Computed values

formula	symmetry	system	theory	result	lab value
dysprosium oxide (Dy2O3)	#166	-	DFT-r2SCAN	shear modulus 42 GPa; Young's modulus 116 GPa	Dy2O3 (Ia-3): Young's modulus 169.1 GPa (polycrystal, sonic resonance); Dy2O3 (Mn2O3 type, Ia-3): shear modulus 64.4 GPa (polycrystal, 298 K, resonance)
NiIrO4	#65	(010) face	DFT-r2SCAN	work function 6.83 eV	-